First-principles data

Q: What does HSE06 hybrid DFT give for MnCd₃O₄ (No. 47)?
A: The largest spin moment on one atom is 4.487 μB.

Q: What does HISS give for K₂MoCl₄Br₂ (No. 139)?
A: The largest spin moment on one atom is 1.548 μB.

Q: What does TM give for NaLaVO₄ (No. 129) (-1.5% uniaxial strain parallel to [001]) (remark: not the ground state)?
A: The largest spin moment on one atom is 0.924 μB.

Task: estimate the DFT-LDA result for L12 TiCo3 (Pm-3m) (-1.2% biaxial strain in the (110) plane).
Answer: largest spin moment on one atom 0.199 μB

Task: estimate the r2SCAN meta-GGA result for monoclinic nickel tungsten oxide (+2% (001) biaxial strain) (remark: not the ground state).
Answer: largest spin moment on one atom 1.688 μB, energy relative to the unstrained cell 7.465 meV/atom and mean in-plane stress, positive in tension 5.475 GPa
Measurements on unstrained NiWO4 (P2/c) find an ordered moment of 2.25 μB (single crystal, for Ni, single-crystal neutron diffraction).

Task: estimate the PBEsol+SOC result for manganese monotelluride (No. 36).
Answer: largest spin moment on one atom 4.024 μB and largest orbital moment on one atom, in size 0.036 μB
Experiment gives MnTe (P63/mmc) an ordered moment of 4.35 μB (single crystal, for Mn, single-crystal neutron diffraction at 90 K).

Q: What does SCAN+rVV10 give for CoSr2I6 (C2/m)?
A: The largest spin moment on one atom is 2.544 μB.

Task: estimate the HSE06 hybrid DFT result for MnCN2 (P-6m2) (on the lattice of FeCN2).
Answer: largest spin moment on one atom 4.407 μB

Q: What does HSE06+D3(BJ) give for VZr₂S₆ (No. 162)?
A: The largest spin moment on one atom is 1.062 μB.

Q: What does SCAN+rVV10 give for Rb₂VCl₃F (No. 71) (remark: not the ground state)?
A: The largest spin moment on one atom is 2.659 μB.

Q: What does DFT-LDA give for manganese hexafluorozirconate (No. 148)?
A: The largest spin moment on one atom is 4.854 μB.

Q: What does HISS give for V3GaO6 (R3) (on the lattice of ScV3O6)?
A: The largest spin moment on one atom is 1.711 μB.

Q: What does HSE12 give for Ba₂SrMn₂O₈ (No. 166) (-1.5% (0001) biaxial strain)?
A: The largest spin moment on one atom is 1.660 μB, the energy relative to the unstrained cell is 2.921 meV/atom and the mean in-plane stress, positive in tension is -2.123 GPa.

Q: What does DFT (PBEsol) give for Fr₂MoOI₅ (No. 107) (remark: not the ground state)?
A: The largest spin moment on one atom is 0.416 μB.

Task: estimate the r2SCAN+rVV10 result for Cs₂SrMnI₂Br₄ (No. 139).
Answer: largest spin moment on one atom 4.581 μB

Q: What does DFT (PBEsol) give for CaLa2VO6 (R-3)?
A: The largest spin moment on one atom is 0.774 μB.

Task: estimate the LDA+U result for RbCrF₆ (No. 148) (-1.2% (0001) biaxial strain).
Answer: largest spin moment on one atom 1.065 μB, energy relative to the unstrained cell 1.726 meV/atom and mean in-plane stress, positive in tension -1.007 GPa

Task: estimate the DFT (PBEsol) result for MgFeF₆ (No. 148) (+0.8% (0001) biaxial strain).
Answer: largest spin moment on one atom 3.164 μB

Task: estimate the DFT (PBEsol) result for CuCd₂As₂O₈ (No. 2).
Answer: largest spin moment on one atom 0.615 μB

Task: estimate the DFT (PBEsol) result for FrOsF6 (R-3m) (-1% biaxial strain in the (10-10) plane).
Answer: largest spin moment on one atom 1.586 μB, energy relative to the unstrained cell 0.335 meV/atom and mean in-plane stress, positive in tension -0.272 GPa

Q: What does revM11 give for CoPtF6 (R-3)?
A: The largest spin moment on one atom is 2.803 μB.

Q: What does HSEsol give for VSnO₄ (No. 109)?
A: The largest spin moment on one atom is 0.873 μB.

Task: estimate the r2SCAN meta-GGA result for NaRuF₆ (No. 148) (-0.5% (0001) biaxial strain).
Answer: largest spin moment on one atom 1.841 μB, energy relative to the unstrained cell 0.028 meV/atom and mean in-plane stress, positive in tension -0.059 GPa

Task: estimate the r2SCAN meta-GGA result for CrSbF₆ (No. 148) (lattice parameters set to MoSbF₆ values) (remark: doubtful: two programs disagree under PBEsol).
Answer: largest spin moment on one atom 2.577 μB

Q: What does WC give for Cd₂MnS₃ (No. 186) (remark: not the ground state)?
A: The largest spin moment on one atom is 4.537 μB.

Task: estimate the HISS result for VTl₂F₄ (No. 139) (+0.8% (001) biaxial strain).
Answer: largest spin moment on one atom 2.445 μB, energy relative to the unstrained cell 0.716 meV/atom and mean in-plane stress, positive in tension 0.810 GPa

Task: estimate the r2SCANh result for FeBr₄ (No. 65).
Answer: largest spin moment on one atom 2.552 μB

Task: estimate the MN15-L result for α-oxygen (O) (under 4.5 GPa).
Answer: largest spin moment on one atom 0.838 μB

Q: What does r2SCAN meta-GGA give for MgMnC2O6 (R-3)?
A: The largest spin moment on one atom is 4.456 μB.

Q: What does LDA+U give for Sr₂MnSnO₆ (No. 87) (-1.2% (001) biaxial strain)?
A: The largest spin moment on one atom is 2.821 μB.

Q: What does PBEsol+SOC give for Mn₂RuC₆N₆ (No. 162) (remark: not the ground state)?
A: The largest spin moment on one atom is 4.410 μB and the largest orbital moment on one atom, in size is 0.001 μB.

Q: What does DFT (PBEsol) give for La₂GaFeO₆ (No. 148) (remark: not the ground state)?
A: The largest spin moment on one atom is 3.863 μB.